Simulation summary

CeS (Fm-3m) by AM05 → spin moment at the Ce site 0.00 Bohr magnetons; vs measured: ordered moment 0.57 μB (cubic, for Ce, 4.2 K)
BaCuTeF (P4/nmm) by DFT (PBE) → length of lattice vector a 4.439 Å, c-axis lattice parameter 9.516 Å; vs measured: a = 4.43, c = 9.371 Å (cell quoted from ICSD entry 245624)
TaV₂ Laves phase (Fd3̄m) by revPBE+D3 → E_f -0.09 eV per atom
rhombohedral As₃Sn₄ (R3̄m) by PBE0 → E_f -0.01 eV per atom
monoclinic lanthanum phosphate (P2₁/c), on the r2SCAN structure by G0W0 from r2SCAN → theoretical direct gap E_g^dir 9.20 eV; vs measured: band gap 8.7 eV
scheelite lithium lutetium fluoride by r2SCAN+D3 → isotropic shear modulus 35.4 GPa, polycrystalline Young's modulus E 94.5 GPa, aggregate Poisson's ratio 0.336, elastic modulus C11 141 GPa, elastic modulus C12 61.6 GPa, elastic modulus C13 70.1 GPa
L12 LuPt₃ by rVV10 → E_f -1.04 eV per atom
orthorhombic lead hafnate (Pbam) by DFT (PBEsol) → elastic modulus C33 256 GPa, elastic modulus C44 71.9 GPa, elastic modulus C66 84.1 GPa
skutterudite CeP₁₂Ru₄ by AM05 → theoretical direct gap E_g^dir 0.16 eV; vs measured: band gap 0.08 eV (filled skutterudite, NMR)
chalcopyrite lithium indium telluride (I4̄2d), on the r2SCAN+rVV10 structure by B3LYP → theoretical band-gap energy 2.61 eV; vs measured: band gap 1.5 eV (tetragonal, direct)
InTe (Fm-3m) by DFT (r2SCAN) → cell volume per atom 30.2 Å3/atom; vs measured: volume 29.22 Å³/atom (diffraction)
lacunar spinel GaMo₄S₈ (F4̄3m), on the r2SCAN structure by r2SCAN with independent particles and HSE06's gap, where absorption reaches 1 per μm → theoretical optical gap 0.87 eV
rock-salt hafnium carbide (Fm3̄m) by revTPSS → E_f -1.07 eV per atom; vs measured: formation enthalpy -230.3 kJ/mol (B1, 298 K)
sodium chloride, on the r2SCAN structure by PBE0 → theoretical band-gap energy 7.28 eV; vs measured: band gap 8.8 eV (single crystal, approximate, from Wannier-Mott exciton series limit)
orthorhombic osmium diantimonide (Pnnm) by RPBE → theoretical band-gap energy 0.36 eV; vs measured: band gap 0.2 eV
CsGeI3 (R3m) by r2SCAN0 → theoretical band-gap energy 2.17 eV; vs measured: band gap 1.63 eV